RuNiCu (Fmm2, No. 42) / PBE / E_f 0.29 eV per atom
Al2AsSb (R3m, No. 160) / PET-OMAD-S (machine-learned potential) / E_f -0.24 eV per atom
In3GaSe3S (P3m1, No. 156) / PBE+D3(BJ) / E_f -0.52 eV per atom
Ag3AsS3 (R3c) / PBE (remark: doubtful: it includes the strain energy of another functional's geometry) / E_f -0.08 eV per atom; vs observed: formation enthalpy = -111.3 kJ/mol, or -0.1648 eV/atom (powder, 298 K, high-temperature reaction calorimetry)
GeSi3C3Sn (P3m1) / r²SCAN (remark: doubtful: it includes the strain energy of another functional's geometry) / E_f 0.01 eV per atom
TaRuN2 (P-6m2, No. 187) / LDA (remark: doubtful: it includes the strain energy of another functional's geometry) / E_f -0.38 eV per atom
IrPtNiAl3 (P4mm, No. 99) / PBE / E_f -0.84 eV per atom
Pt2Co2GeSi3 (Pm, No. 6) / PBE (remark: doubtful: it includes the strain energy of another functional's geometry) / E_f -0.50 eV per atom
Sc3GaN4 (Fmmm) / PBEsol / E_f -1.54 eV per atom
CaTi2S4 (I41/amd) / LDA (remark: doubtful: it includes the strain energy of another functional's geometry) / E_f -1.64 eV per atom
ZnSnO2 (P4mm, No. 99) / PBE+D2 (remark: doubtful: it includes the strain energy of another functional's geometry) / E_f -1.18 eV per atom
NaMn2TlF7 (Imm2, No. 44) / PBE+U / E_f -2.76 eV per atom
ZnSiN2 (P-6m2, No. 187) / PET-OMAD-S (machine-learned potential) (remark: doubtful: it includes the strain energy of another functional's geometry) / E_f 0.30 eV per atom
PbGa2ZrO6 (R32) / MACE-MPA-0 (machine-learned potential) / E_f -2.06 eV per atom
cubic BaTiO3 (Pm-3m), started as Pmmm / PBE / E_f -3.06 eV per atom; vs observed: BaTiO3 (P4mm): formation enthalpy = -394.8 kcal/mol
B2AsSb (R3m, No. 160) / PET-MAD-S 1.6 (machine-learned potential) / E_f 0.16 eV per atom
Hg6TeS2Se3 (Cm, No. 8) / PET-OMAD-S (machine-learned potential) / E_f -0.08 eV per atom
SnGe3I8 (P-6m2, No. 187) / PET-OMat-S (machine-learned potential) (remark: doubtful: it includes the strain energy of another functional's geometry) / E_f -0.40 eV per atom
ScGaN2 (Pmc21) / PET-OMat-S (machine-learned potential) / E_f -1.06 eV per atom
V2O3 (R-3m, No. 166) / PBE / E_f -2.02 eV per atom; vs observed: V2O3 (corundum, R-3c): formation enthalpy = -1229 kJ/mol
Fe3Ni6GeSi2 (P-3m1, No. 164) / MACE-MPA-0 (machine-learned potential) / E_f -0.20 eV per atom
antiperovskite Mn3GaC (Pm-3m) / PBEsol (remark: doubtful: it includes the strain energy of another functional's geometry) / E_f -0.15 eV per atom
PbHfSi2O8 (Imm2) / PBEsol / E_f -2.29 eV per atom
Ga2Al3P4As (Imm2) / MS2 / E_f -0.59 eV per atom
Sn2Ge5Si5 (P3m1, No. 156) / r²SCAN / E_f 0.08 eV per atom
ZrHfO4 (P4/mmm, No. 123) / PBEsol / E_f -3.57 eV per atom
Ba3Ti2SnO9 (P4/mmm, No. 123) / PBEsol / E_f -2.91 eV per atom
HfNbN2 (C2/m, No. 12) / PET-OMAD-S (machine-learned potential) / E_f -1.38 eV per atom
In2AlAs2Sb (Imm2, No. 44) / PBEsol / E_f -0.18 eV per atom
C15 SrIr2 / PBEsol / E_f -0.23 eV per atom
Pt2VPdGe2Si2 (Pm, No. 6) / PBE (remark: doubtful: it includes the strain energy of another functional's geometry) / E_f -0.41 eV per atom
Pb2TiSnO6 (P4mm, No. 99) / PBE (remark: doubtful: it includes the strain energy of another functional's geometry) / E_f -1.80 eV per atom